mBEEF run on Ba1 O6 Pb2 Sr1 (Imm2) finished: electron effective mass = 0.49 m0
PBEsol run on Cr1 Zr5 (P4/mmm) finished: electronic density of states near the Fermi level (within about 0.2 eV) = 1.385 states/eV per atom, spin polarisation in the vicinity of the Fermi level = -14.77 %, G_VRH = 31.88 GPa, VRH Young's modulus = 86.78 GPa, C11 = 167.0 GPa, C12 = 71.37 GPa
HISS run on Fe2 Ta1 Zr1 (P4/mmm), same cell size and shape as ZrTaRu2 finished: magnetic moment = 0.86 Bohr magnetons per atom
r2SCAN run on C1 Cu1 La2 Pt1 (P4/mmm), same cell size and shape as La2CoCuC finished: ρ0λ along c = 8.290 10⁻¹⁶ Ω m²
PET-MAD-S 1.6 (machine-learned potential) run on B1 Ca1 Li1 N2 (I-4m2) finished: bulk modulus K = 63 GPa
BEEF-vdW run on TaIrSi (F-43m), -4.5% uniaxial strain along [111] finished: V/N = 17.2 Å^3/atom [experiment: unstrained TaIrSi (Pnma): volume 14.64 Å³/atom (diffraction)]
LDA run on Pb6 Sn1 Te7 (R-3m) (remark: doubtful: it includes the strain energy of another functional's geometry) finished: ΔHf = -0.35 eV/atom
HISS run on GeSnS2Se2 (Cm) finished: calculated E_gap = 1.31 eV
HSE06 run on Ti5Sn (Cmmm) finished: electronic density of states near the Fermi level (within about 0.2 eV) = 0.673 states/eV per atom
DD-RSH-CAM run on Ga2 In1 N4 Y1 (I-4), -2.4% (001) biaxial strain finished: calculated E_gap = 2.88 eV
PET-OMAD-S (machine-learned potential) run on Al2 As2 N3 P1 (Pmm2) finished: ΔHf = -0.08 eV/atom
r2SCAN run on B2 Ba1 Ir1 Rh1 (F222) finished: V/N = 17.6 Å^3/atom
PBEsol run on C2 Hf1 Ta2 (Immm) (remark: doubtful: it relaxed to a cell whose proportions differ from the given one's by over 8%) finished: calculated E_gap = 0.00 eV
TPSS run on alpha-Sn (Fd-3m), [110], [001] shear strain component = +4.5% finished: electronic density of states near the Fermi level (within about 0.2 eV) = 0.082 states/eV per atom, strain energy per atom = 5.444 meV atom⁻¹, shear stress component = 1.139 GPa
PBEsol+D3(BJ) run on Bi2 O4 Sr1 (R-3m) finished: calculated direct gap Eg,dir = 2.605 eV
BLYP run on Ag1 As1 Ba2 O6 (I4/m) finished: calculated direct gap Eg,dir = 0.690 eV